When SrPd5 [P6/mmm] is calculated with DFT (PBE), the atomic volume is 19.1 Å3/atom. Experiment gives it a volume of 18.37 Å³/atom (diffraction).

We ran DFT (PBE) on AlInN2 [P4/mmm] and found that its atomic volume is 11.0 Å3/atom.

When chalcopyrite MgSiP2 [I-42d] is calculated with r2SCAN meta-GGA, the atomic volume is 20.8 Å3/atom. Experiment gives it a volume of 20.65 Å³/atom (diffraction).

When hcp Rh is calculated with DFT-LDA, the atomic volume is 13.3 Å3/atom. Experiment gives Rh (Fm-3m) a volume of 13.75 Å³/atom (diffraction).

When YSc2InN4 [Pmm2] is calculated with DFT (PBEsol), the atomic volume is 12.3 Å3/atom.

We ran PET-OMat-S (machine-learned potential) on Ti2SiO6 [C2] and found that its atomic volume is 18.1 Å3/atom.

When TaSnSe4 [P2/m] is calculated with optB88-vdW, the atomic volume is 26.2 Å3/atom.

When Pd2Ni3 [Immm] is calculated with DFT (PBE), the atomic volume is 12.8 Å3/atom.

We ran MEAM (force field) on MgAl3 [P6_3/mmc] and found that its atomic volume is 18.2 Å3/atom.

We ran DFT (PBE) on NaCl and found that its atomic volume is 23.0 Å3/atom. Experiment gives it a volume of 22.42 Å³/atom (295 K, diffraction).

When Pb4SeS3 [Pm-3m] is calculated with r2SCAN meta-GGA, the atomic volume is 27.4 Å3/atom.

When BaTaO3 [Pm-3m] is calculated with DFT (PBEsol), the atomic volume is 13.6 Å3/atom.

We ran DFT (PBE) on FeCoNi [P2/m] and found that its atomic volume is 11.2 Å3/atom.

When LiCuSn2 [P-3m1] is calculated with DFT (PBE), the atomic volume is 21.4 Å3/atom.

When HfSi2N4 [Cc] is calculated with PET-MAD-S 1.6 (machine-learned potential), the atomic volume is 10.7 Å3/atom.

We ran PET-MAD-S 1.6 (machine-learned potential) on Na2MgCl4 [Pbam] and found that its atomic volume is 22.2 Å3/atom.

When cinnabar-type HgSe [P3_121] is calculated with PET-MAD-S 1.6 (machine-learned potential), the atomic volume is 28.0 Å3/atom. Experimentally, HgSe (F-43m) has a volume of 27.98 Å³/atom (diffraction).

When Zn3Cd2S4Se [Cm] is calculated with Stillinger-Weber (force field), the atomic volume is 22.4 Å3/atom.

When Ge2BiSb3Te8 [Pm] is calculated with rev-vdW-DF2, the atomic volume is 31.6 Å3/atom.

When Cd2ZnTe3 [Imm2] is calculated with r2SCAN meta-GGA, the atomic volume is 32.9 Å3/atom.

When calcite-type ZnCO3 is calculated with DFT-LDA, the atomic volume is 9.0 Å3/atom. Experimentally, ZnCO3 (R-3c) has a volume of 9.39 Å³/atom (diffraction).

When α-PbO2-type SnO2 is calculated with MACE-MPA-0+D3(BJ) (machine-learned potential), the atomic volume is 12.1 Å3/atom. Experimentally, SnO2 (P42/mnm) has a volume of 11.97 Å³/atom (diffraction).

When YSc3HfZrO10 [Cm] is calculated with SevenNet-0 (machine-learned potential), the atomic volume is 14.4 Å3/atom.

We ran PET-OMAD-S (machine-learned potential) on TaNb3CN3 [P4mm] and found that its atomic volume is 10.6 Å3/atom.